Calculated properties

Zn26SnO27 in F-43m by a fit to the RPA's screening (on r2SCAN's bands) -> range-separation parameter μ 1.29 Å⁻¹
Sc5Ga6 in Cmmm by r2SCAN -> D_calc 4.96 g/cm^3, energy above the convex hull of competing phases 26 meV/atom, cohesive energy per atom 4.03 eV/atom, density of states at the Fermi level 0.64 per eV per atom
Ti2AsTe2 in R-3m by r2SCAN -> atomic volume 23.9 Å3/atom
Ca2ZnN2 in I4/mmm by r2SCAN -> incompressibility 88 GPa
TeS4O14 in P21/c by HSE06 -> computed band gap Eg 5.17 eV
ZnSnSbP in Cc by G0W0@r2SCAN (with r2SCAN's spin-orbit coupling added) -> computed minimum direct band gap (G0W0+SOC) 0.75 eV, lowest direct bandgap relative to the fundamental bandgap (one-shot GW with spin-orbit interaction) 0.00 eV
Ti3VMo in C2/m, (11-3)-oriented surface by r2SCAN -> electron work function 4.29 eV
Li7TaO6 in P1 by r2SCAN -> modulus of elasticity in shear 65 GPa, modulus of elasticity 160 GPa
Sr2Ca2Bi2O in I4/mmm by DD-r2SCANH with spin-orbit coupling -> lowest direct band-to-band transition energy minus band gap in DD-r2SCANH 0.13 eV
L12 TiRh3 by r2SCAN -> modulus of elasticity in shear 140 GPa, modulus of elasticity 354 GPa
InSnSb in P3m1, (0001) surface by r2SCAN+rVV10 -> surface energy per unit area 0.60 J/m2
MoP4 in C2/c by PBEsol -> D_calc 4.59 g/cm^3, energy above the convex hull of competing phases -38 meV/atom, density of states at the Fermi level 0.08 per eV per atom
cubic perovskite BaPbO3 by r2SCAN+rVV10 -> atomic volume 15.6 Å3/atom; vs observed: BaPbO3 (C2/m): volume 15.47 Å³/atom (diffraction)
Ti7Sn16SiO32 in I222 by r2SCANh (remark: with spin-orbit coupling) -> energy above the convex hull of competing phases 64 meV/atom
MgTiNi2Sb2 in I-42d by r2SCAN+rVV10 -> incompressibility 119 GPa
Sr2ZnSi2O7 in P-421m by r2SCAN+rVV10 -> atomic volume 13.6 Å3/atom